| crystal | symmetry | system | theory | remark | result | expt. |
|---|---|---|---|---|---|---|
| tetragonal Ca5Ge3H | I4/mcm | - | PBE+D3(BJ) | - | volume 24 Å^3/atom | - |
| monoclinic CdZn3O4 | Cm | - | PBEsol | - | volume 13 Å^3/atom | - |
| half-Heusler ScNiBi | - | - | GW (G0W0 from PBEsol) | - | theoretical min. direct gap 1.084 eV | - |
| rhombohedral Al2O3 | R3m | - | HSE06 | - | theoretical Eg 6.0 eV | Al2O3 (phase not stated): band gap 8.8 eV (approximate) |
| L12 PtFe3 | Pm-3m | - | EAM (force field) | - | vL (polycrystal) 4.051 km/s; S-wave velocity of the polycrystalline material 1.690 km/s; θD from elastic constants 249.0 K | - |
| hexagonal ZrSiC2 | P6_3mc | - | RPBE | doubtful: it includes the strain energy of another functional's geometry | ΔHf 0.0 eV atom⁻¹ | - |
| triclinic CdZnO2 | P1 | - | PBEsol | - | volume 14 Å^3/atom | - |
| monoclinic MgZn3S4 | Pm | uniaxial [010] strain of +2.4% | HSE06@PBE | - | theoretical min. direct gap 3.496 eV | Zn0.75Mg0.25S (alloy, P63mc): band gap 3.95 eV (film, 300 K, optical transmission) |
| tetragonal ZrHfO4 | P-4m2 | pressurized to 12 GPa | PW91 | - | CBM effective mass 0.81 mₑ | - |
| rhombohedral HfWCSi | R3m | uniaxial [1-100] strain of -2% | PBEsol | - | mean transverse strain ε_trans 0.711 % | - |
| orthorhombic SiGe | Pmma | -1.2% (100) biaxial strain | WC | - | strain energy Es 3.538 meV per atom; avg. in-plane stress (+ = tension) -2.213 GPa | - |
| cubic CsRbTiCl6 | F-43m | - | PW91 | - | theoretical min. direct gap 2.237 eV | - |